Calculated properties

Q: What does DFT-PBEsol give for wurtzite GaN in P63mc?
A: The atomic volume is 11.4 Å3/atom.
Measurements on it find a volume of 11.52 Å³/atom (diffraction).

Q: What does PW91 give for K2PbPBr in Cmmm (remark: doubtful: the k-mesh, or the interpolation on it, may be too coarse)?
A: The atomic volume is 36.7 Å3/atom.